GGA-PBEsol run on MgZn5O6 (C222, no. 21) finished: V/N = 11.8 Å3/atom
SevenNet-0+D3(BJ) (machine-learned potential) run on Sn2SeSO10 (C2, no. 5) finished: V/N = 14.0 Å3/atom
HSE run on CrRh2 (Pnma) finished: electronic density of states near the Fermi level (within about 0.4 eV) = 0.582 states/eV per atom
SevenNet-l3i5 (machine-learned potential) run on LiSr2CuO4 (P4/mmm, no. 123) finished: V/N = 13.5 Å3/atom
GGA-PBEsol run on CoFe5 (Amm2, no. 38), +1.6% uniaxial strain along [100] (remark: doubtful) finished: magnetization M = 0.08 μ_B/atom
r²SCAN run on YCo2Si2 (I4/mmm, no. 139) finished: a-axis lattice constant = 3.853 Å, lattice constant c = 9.718 Å, density ρ = 6.052 g/cm³, average nearest-neighbor distance = 2.404 Å, shortest Y–neighbor distance in the first coordination shell = 3.001 Å, maximum first-shell bond length around yttrium = 3.101 Å; vs lab value: a = 3.888, c = 9.734 Å (powder, X-ray diffraction)
GGA-PBEsol run on gamma-dicalcium silicate (Pnma, no. 62) finished: V/N = 13.6 Å3/atom; vs lab value: volume 13.72 Å³/atom (diffraction)
rev-vdW-DF2 run on Bi2In2Sb2S9 (C2/m) finished: E_form = -0.49 eV/atom